Formula & Space group & Theory & Remark & Formation energy from the elements [eV atom⁻¹] & lab value \\
\hline
Ta2CTe2 & R-3m & vdW-DF3-opt2 & - & -0.5 & - \\
TiCdSeO6 & P312, #149 & r²SCAN+rVV10 & - & -1.7 & - \\
V2MoC2 & R-3m, #166 & AM05 & - & -0.3 & - \\
dimagnesium silicide & P-62m, #189 & DFT (PBEsol) & - & -0.1 & Mg2Si (Fm-3m): formation enthalpy = -67 kJ/mol \\
Ag3Te2 & P-3m1, #164 & r²SCAN+D4 & - & 0.0 & - \\
RbClF2 & R-3m, #166 & MS1 & - & -1.7 & - \\
FeRuO3 & Amm2, #38 & mBEEF & not the ground state; doubtful & -1.2 & - \\
HgSnCs2Br6 & R-3, #148 & vdW-DF & - & -1.7 & - \\